| Formula | Space group | Functional | Remark | Bulk modulus [GPa] | lab value |
|---|---|---|---|---|---|
| Ce3CoSn | Pm-3m, cubic | PET-OMat-S (machine-learned potential) | - | 57 | - |
| VNb3C2N2 | P3m1, trigonal | GGA-PBEsol | - | 308 | - |
| SmSb2O4Br | P4/mmm, tetragonal | MACE-MPA-0 (machine-learned potential) | - | 89 | - |
| ScAl2Si | Cmcm, orthorhombic | GGA-PBEsol | - | 95 | - |
| Mn3Ni | Pm-3m | GAM | doubtful | 248 | - |
| NaCu3SSe | P3m1, trigonal | HSE | - | 18 | - |
| Cu3VS3Te | R3m, rhombohedral | LDA+U | - | 47 | - |
| rhombohedral germanium selenide | - | PET-OMAD-S (machine-learned potential) | - | 40 | GeSe (Pnma): bulk modulus 37.9 GPa |